Computed values

V3Ta6O11 (P-3m1) was studied in r2SCAN+U, where its E_f equals -2.42 eV/atom.
ScTiNbB6 (P6mm) was studied in r²SCAN, where its E_f equals -0.99 eV/atom.
MgPo (F-43m) was studied in r2SCAN+rVV10, where its E_f equals -0.73 eV/atom.
Hf2Re4Si5 (Ibam) was studied in r²SCAN, where its E_f equals -0.50 eV/atom.
Within r2SCAN+D4, BiAsO3 (P21) is found to have an E_f of -1.37 eV/atom.
Ba3GaN3HF (Pnma) was studied in r²SCAN, where its E_f equals -1.21 eV/atom.
Within r2SCAN+rVV10, SnP2S6 (Cc) is found to have an E_f of -0.27 eV/atom.
WSr3O6 (P21/c) was studied in r²SCAN, where its E_f equals -2.99 eV/atom.
Zr5Al3 (P-3m1) was studied in r²SCAN, where its E_f equals -0.40 eV/atom. In experiments on Zr5Al3 (I4/mcm), the formation enthalpy is -0.4975 eV/atom (Knudsen effusion).
Within r²SCAN, Al3Ti4Ta2NbO20 (Cm) is found to have an E_f of -3.20 eV/atom.
BiLuCl6 (R3) was studied in GGA-PBEsol, where its E_f equals -1.67 eV/atom.
HfTaONSe2 (P21) was studied in r2SCAN+rVV10, where its E_f equals -1.79 eV/atom.
PbRaF6 (P21/c) was studied in r²SCAN, where its E_f equals -2.94 eV/atom.
Cd2RaSb2 (Pnma) was studied in HSE06+D3, where its E_f equals -0.60 eV/atom.
AlSeO4F (C2/c) was studied in HSE, where its E_f equals -1.79 eV/atom.
Within r²SCAN, SnZnBeGeP4 (I-4) is found to have an E_f of -0.29 eV/atom.
Within r²SCAN, TaScCN (P4/nmm) is found to have an E_f of -1.44 eV/atom.
Mn2U (Fd-3m) was studied in r²SCAN, where its E_f equals 0.05 eV/atom.
NbZr4N2 (I4/mmm) was studied in GGA-PBEsol, where its E_f equals -1.08 eV/atom.
Within r²SCAN, Ti2MgGe2O9 (C2/c) is found to have an E_f of -2.60 eV/atom.
ZnCu2SiTe2S2 (C2) was studied in r²SCAN, where its E_f equals -0.41 eV/atom.
TaOF3 (Immm) was studied in r2SCAN+rVV10, where its E_f equals -3.34 eV/atom.
Ag2PtPdMg4 (P4/mmm) was studied in r2SCAN+rVV10, where its E_f equals -0.50 eV/atom.
InGe3Te (P63mc) was studied in r2SCAN+rVV10, where its E_f equals -0.14 eV/atom.
Mg2La3N4 (R-3m) was studied in GGA-PBEsol, where its E_f equals -1.14 eV/atom.
LaNiC (P42/mmc) was studied in r²SCAN, where its E_f equals -0.33 eV/atom.
Within GGA-PBEsol, AlCrZr12N16 (P4/mmm) is found to have an E_f of -1.69 eV/atom.
Within r2SCAN+rVV10, SnNa4P6O18 (P1) is found to have an E_f of -2.33 eV/atom.
Within r2SCAN+U, CrFeO3 (Pna21) is found to have an E_f of -2.01 eV/atom.
Within HSEsol, BeGeN2 (Pmc21) is found to have an E_f of -0.80 eV/atom.
Within r2SCAN+U, V3AlO6F2 (Cm) is found to have an E_f of -2.81 eV/atom.
IrBO3 (R-3c) was studied in r²SCAN, where its E_f equals -1.60 eV/atom.